- CaLiLuIn in F-43m: BEEF-vdW DOS within ~0.2 eV of EF 0.619 states/eV per atom, average electron speed at the Fermi level 4.056 10⁵ m/s, Voigt–Reuss–Hill shear modulus 25.63 GPa, VRH-averaged elastic modulus E 62.43 GPa, C11 56.83 GPa, C12 26.97 GPa
- NbN in Cm: HSE06 hybrid DFT calculated Eg 0.0 eV; vs measured: NbN (Fm-3m): band gap 0 eV (a metal, no gap)
- CuRh₂ in P3̄m1, on the lattice of IrRh2: HSE06 hybrid DFT calculated Eg 0.0 eV
- cinnabar-type HgTe, +2% biaxial strain in the (11-20) plane: HSE06 hybrid DFT calculated Eg^dir 1.692 eV, E_strained − E_unstrained 1.407 meV per atom, mean biaxial stress (tension positive) 0.365 GPa; vs measured: unstrained HgTe (F-43m): band gap 0 eV (a semimetal, at an unstated temperature)
- Ta₂NbTiS₈ in Pmm2: r2SCAN+D3(BJ) softest optical mode frequency at q = 0 (negative if unstable) 23.29 1/cm
- In2BiSbS6 in Pmn21, +0.75% biaxial strain in the (100) plane: HSE06 hybrid DFT longest S bond length in the first coordination shell 3.178 Å, out-of-plane strain ε⊥ for the (100) orientation -0.332 %
- SrCaSi in F4̄3m: HSE06 hybrid DFT formation energy -0.4 eV atom⁻¹
- LaYCu₂Ga₂ in P3̄m1: rev-vdW-DF2 (remark: doubtful: it includes the strain energy of another functional's geometry) formation energy -0.5 eV atom⁻¹